DFT-HSE06 run on WSeS, sheet finished: computed direct gap E_g,dir = 2.128 eV
DFT-PBE run on Nb4VN5 [R-3m] finished: computed energy band gap = 0.00 eV
PET-OMat-S (machine-learned potential) run on Sr2IrNiO6 [I4/m, no. 87] finished: average volume per atom = 12.6 Å³ per atom
DFT-PBEsol run on CaPd2As2 [I4/mmm, no. 139], +1% biaxial strain in the (001) plane finished: minimum optical phonon frequency ω_min at the Γ point (imaginary modes negative) = 27.67 cm^-1
DFT-PBEsol run on ordered Mg0.2Zn0.8O [C2/m, no. 12] finished: computed direct gap E_g,dir = 1.693 eV; vs experimental value: Mg0.2Zn0.8O (alloy, Fm-3m): smallest direct gap 4.73 eV (film, abstract says band gap)
CHGNet 0.3.0 (machine-learned potential) run on TaV3O8 [Cmmm, no. 65] (remark: without LO-TO splitting) finished: highest-frequency Γ mode without LO–TO splitting = 757 cm^-1
PBE+D3 run on ordered In0.5Ga0.5Sb [P3m1, no. 156] finished: minimum optical phonon frequency ω_min at the Γ point (imaginary modes negative) = 60.28 cm^-1
DFT-PBEsol run on iron diantimonide [Pnnm, no. 58] finished: average volume per atom = 19.3 Å³ per atom; vs experimental value: volume 20.32 Å³/atom (diffraction)
MS2 run on NbMoAl10 [R-3, no. 148] (remark: doubtful: it includes the strain energy of another functional's geometry) finished: E_f = -0.25 eV atom⁻¹
DFT-PBEsol run on ZrSnSSe3, sheet finished: vacuum work function = 5.85 eV
DFT (LDA) run on ordered Zr0.5Ti0.5Si2 [C2/m, no. 12] finished: density of states within about 0.4 eV of the Fermi energy = 0.314 states/eV per atom
DFT-PBE run on Ga2Al3As5 [R3m], -1.5% biaxial strain in the (10-10) plane finished: direction-averaged hole mass m_h (harmonic mean) = 0.152 m0, E_strained − E_unstrained = 4.773 meV atom⁻¹, mean in-plane stress σ_∥ (positive = tensile) = -2.142 GPa
DFT-PBEsol run on ordered Sc0.25Al0.75N [Pm, no. 6] finished: computed energy band gap = 3.53 eV
DFT-PBEsol run on InGaN2 [Pna21] (remark: doubtful: it includes the strain energy of another functional's geometry) finished: relative total energy (R-3m phase taken as zero) = -305.5 meV atom⁻¹
DFT-PBE run on Fe7NiB4 [Amm2, no. 38] finished: unit-cell edge length a = 4.227 Å, length of lattice vector b = 7.124 Å, unit-cell edge length c = 7.160 Å, mass density = 7.591 g/cc, mean nearest-neighbor separation = 2.119 Å, min. Fe–1NN distance = 2.140 Å
DFT-PBEsol run on ordered KTa0.5Nb0.5O3 [P4/mmm, no. 123] finished: unit-cell edge length a = 3.980 Å, unit-cell edge length c = 7.960 Å, mass density = 5.901 g/cc, mean nearest-neighbor separation = 2.153 Å
PBE+D3(BJ) run on KLi2AsO4 [I-42m] finished: average electron effective mass = 0.55 m0
DFT-PBEsol run on CsInNb2O7 [P4/mmm, no. 123], on the lattice of CsLaNb2O7 finished: mean nearest-neighbor separation = 2.100 Å, mean distance between the indium site and the 12 closest atoms = 2.654 Å
DFT-r2SCAN run on ordered In0.5Al1.5O3 [Cm, no. 8] finished: computed energy band gap = 3.19 eV
SevenNet-l3i5 (machine-learned potential) run on Ca2InGe [Fmmm, no. 69] finished: E_f = -0.52 eV atom⁻¹
DFT-PBEsol run on Al3PAs2 [Cmc2_1, no. 36] finished: direction-averaged hole mass m_h (harmonic mean) = 0.338 m0, isotropic shear modulus μ (Hill approximation) = 40.00 GPa, isotropic Young's modulus in the Voigt–Reuss–Hill (VRH) scheme = 102.3 GPa, VRH Poisson's ratio = 0.279, calculated Vickers hardness (empirical relation) = 6.040 GPa
DFT-PBE run on SnGeSe2 [R-3m], -2.4% biaxial strain in the (0001) plane finished: average volume per atom = 24.5 Å³ per atom
DFT-PBE run on TiSiO4 [R-3m], at 8 GPa finished: average volume per atom = 19.3 Å³ per atom
HSE06@PBE run on antifluorite lithium selenide finished: computed direct gap E_g,dir = 4.352 eV
Tersoff (force field) run on GeSi5 [Pmma], -0.8% uniaxial strain along [010] finished: E_strained − E_unstrained = 0.578 meV atom⁻¹, uniaxial normal stress (compression negative) = -1.124 GPa
MACE-MPA-0 (machine-learned potential) run on cubic sodium bismuthide finished: minimum optical phonon frequency ω_min at the Γ point (imaginary modes negative) = 69.74 cm^-1
DFT-PBEsol run on Na2Zn2CSe [P4mm, no. 99], +2.4% uniaxial strain along [001], other dimensions held finished: computed direct gap E_g,dir = 0.661 eV
MACE-MPA-0 (machine-learned potential) run on VTa [R-3m, no. 166] finished: E_f = 0.28 eV atom⁻¹
DFT (LDA) run on gallium selenide, ultrathin sheet finished: VBM depth below vacuum = 6.04 eV
DFT-PBE run on cobalt aluminide [Pmm2, no. 25] finished: density of states within about 0.2 eV of the Fermi energy = 0.739 states/eV per atom, near-E_F spin polarization = -40.71 %, max. atomic spin moment m_s = 1.263 Bohr magnetons
DFT-PBEsol run on SrHfTa2O8 [Cm], +1.5% biaxial strain in the (001) plane finished: unit-cell edge length a = 15.30 Å, length of lattice vector b = 3.923 Å, unit-cell edge length c = 5.617 Å, mass density = 7.517 g/cc, mean nearest-neighbor separation = 1.976 Å, min. O–1NN distance = 1.824 Å
PBE+D3(BJ) run on Au2PbCO [Amm2, no. 38] finished: computed energy band gap = 0.00 eV